{"formula": "MgPb2SeTe2", "sg": "I4/mmm, tetragonal", "case": "on the lattice of Pb2CdSeTe2", "xc": "r2SCAN", "computed energy gap [eV]": 1.11}
{"formula": "KNbO3", "sg": "Pm-3m", "case": "+3% uniaxial strain along [001]", "xc": "WC", "computed energy gap [eV]": 1.46}
{"formula": "Sr2MgTe3", "sg": "P-3m1", "xc": "HSE06", "computed energy gap [eV]": 2.40}
{"formula": "ordered Sn0.5Ge0.5S2", "sg": "P-42c, tetragonal", "case": "on the lattice of SnGeSe4", "xc": "TASK", "computed energy gap [eV]": 1.99}
{"formula": "coronene (C24H12)", "experiment": "C24H12 (P21/c): optical gap 2.8 eV (film, 100 nm, electron energy-loss spectroscopy)", "xc": "LDA", "computed energy gap [eV]": 2.51}
{"formula": "dicalcium stannate", "sg": "Fddd, orthorhombic", "experiment": "Ca2SnO4 (Pbam): band gap 5.05 eV", "xc": "HSE06", "computed energy gap [eV]": 4.01}
{"formula": "Ga2Pt4TaSc", "sg": "P-6m2, hexagonal", "case": "at 6 GPa", "xc": "HSE06", "computed energy gap [eV]": 0.00}
{"formula": "SnCd3Pb2S6", "sg": "P3m1, trigonal", "case": "on the lattice of Pb2Cd3SnSe6", "xc": "M11", "remark": "doubtful: a control may not isolate what it is meant to, or may not be quite as described", "computed energy gap [eV]": 5.44}
{"formula": "CaSi2O5", "sg": "C2/c, monoclinic", "case": "on the lattice of CaGe2O5", "xc": "r2SCAN", "computed energy gap [eV]": 4.38}
{"formula": "Y3GaO6", "sg": "Cmc21", "experiment": "band gap 5.49 eV (powder, UV-visible absorption)", "xc": "HSE06", "computed energy gap [eV]": 5.48}
{"formula": "PbS", "sg": "Cmcm", "experiment": "PbS (cubic, Fm-3m): band gap 0.41 eV (298 K)", "xc": "vdW-DF-C09", "computed energy gap [eV]": 0.97}
{"formula": "Zn3P2O8", "sg": "P-1", "xc": "rev-vdW-DF2", "computed energy gap [eV]": 3.26}
{"formula": "AlIr2Mn2Ti2Ge", "sg": "P-4m2, tetragonal", "xc": "HSE06", "computed energy gap [eV]": 0.00}
{"formula": "Cs4HClBr2", "sg": "P2/m", "xc": "DD-RSH-CAM", "computed energy gap [eV]": 6.01}
{"formula": "ZnRu2V", "sg": "Fm-3m, cubic", "xc": "HSE06", "computed energy gap [eV]": 0.00}
{"formula": "Hf4MnCu", "sg": "P4/mmm", "xc": "AM05", "computed energy gap [eV]": 0.00}
{"formula": "Ge2SSeTe2", "sg": "P2", "case": "on the lattice of Sn2SSeTe2", "xc": "HSE06", "computed energy gap [eV]": 1.13}
{"formula": "C8H6BrN3O2", "sg": "P-1", "case": "at 4 GPa", "xc": "r2SCAN0", "computed energy gap [eV]": 4.26}
{"formula": "Sr2B2SiO7", "sg": "P-42_1m, tetragonal", "xc": "DD-r2SCANH", "computed energy gap [eV]": 8.62}
{"formula": "orthorhombic-I zirconium(IV) oxide", "experiment": "ZrO2 (phase not stated): band gap 5.7 eV (approximate)", "xc": "TPSSh", "computed energy gap [eV]": 4.79}
{"formula": "AlGa6Mg", "sg": "P4/mmm, tetragonal", "xc": "HSEsol", "computed energy gap [eV]": 0.00}
{"formula": "Pt2CoMo", "sg": "Pmm2, orthorhombic", "case": "spins up-down-up-down", "xc": "HISS", "computed energy gap [eV]": 0.00}
{"formula": "Ga3ZnPt4Y2", "sg": "P-4m2, tetragonal", "case": "-2.4% uniaxial strain along [110]", "xc": "PBEsol", "computed energy gap [eV]": 0.00}
{"formula": "Sr2TaNO3", "sg": "Immm", "case": "at 4 GPa", "xc": "r2SCAN", "computed energy gap [eV]": 1.03}